First-principles data

Within rSCAN, FeB-type YPt (space group Pnma, No. 62) is found to have a density of states N(E) averaged over approximately EF ± 0.2 eV of 0.578 states/eV per atom.
Within MACE-MPA-0 (machine-learned potential), GeTiCSn (space group P3m1, No. 156) (remark: doubtful: it relaxed to a cell whose proportions differ from the given one's by over 8%) is found to have a heat of formation of 0.39 eV/atom.
HAlO2 (space group Pnnm) was studied in HSE06@PBE, where its calculated direct band gap equals 7.919 eV.
NbCrCN (space group P3m1, No. 156) was studied in DFT (PBEsol) (remark: doubtful: it includes the strain energy of another functional's geometry), where its heat of formation equals -0.57 eV/atom.
Within DFT (PBE), ErDy4Mn6In18 intermetallic (space group I-4, No. 82) is found to have a length of lattice vector a of 9.967 Å and a unit-cell edge length c of 14.11 Å.
ScGaAl2N4 (scandium gallium aluminum nitride) (space group P-42m, No. 111) (+1.5% shear deformation between [001] and [100]) was studied in DFT (PBEsol), where its electron band mass equals 0.31 m_0.
boron monophosphide (space group P6_3/mmc, No. 194) was studied in r²SCAN+rVV10, where its volume per atom equals 16.1 Å³ per atom. Experiment gives BP (F-43m) a volume of 11.77 Å³/atom (diffraction).
Within SevenNet-0 (machine-learned potential), LaTa3O9 (lanthanum tantalum oxide) (space group C2/m, No. 12) (-1% axial strain in the [010] direction) is found to have a ΔE vs. the undeformed cell of 0.842 meV/atom and an applied uniaxial stress (σ > 0 for tension) of -1.861 GPa.
TiZrCN (space group P4/mmm) (-1.5% uniaxial strain along [100]) was studied in DFT (r2SCAN), where its density of states N(E) averaged over approximately EF ± 0.2 eV equals 0.315 states/eV per atom, its mean Fermi velocity ⟨vF⟩ equals 6.432 10⁵ m/s, its ΔE vs. the undeformed cell equals 3.457 meV/atom and its applied uniaxial stress (σ > 0 for tension) equals -6.510 GPa.
h-boron nitride (space group P6_3/mmc, No. 194) (-0.8% axial strain in the [1-100] direction) was studied in SCAN (remark: doubtful: the k-points may have missed a band edge, or a crossing of bands), where its calculated direct band gap equals 4.056 eV. Experiment gives BN (hexagonal (layered), P63/mmc) a smallest direct gap of 6.42 eV (film, 300 K, photocurrent excitation spectroscopy).
hexagonal lanthanum(III) oxide was studied in DFT (PBEsol), where its calculated direct band gap equals 3.863 eV. Experiment gives La2O3 (C-form, Ia-3) an optical gap of 5.6 eV (film, onset of strong absorption, UV absorption edge).
tetragonal WSi2 (space group I4/mmm) was studied in DFT (PBEsol), where its bulk modulus B equals 233 GPa. In the lab, it shows a bulk modulus of 222 GPa.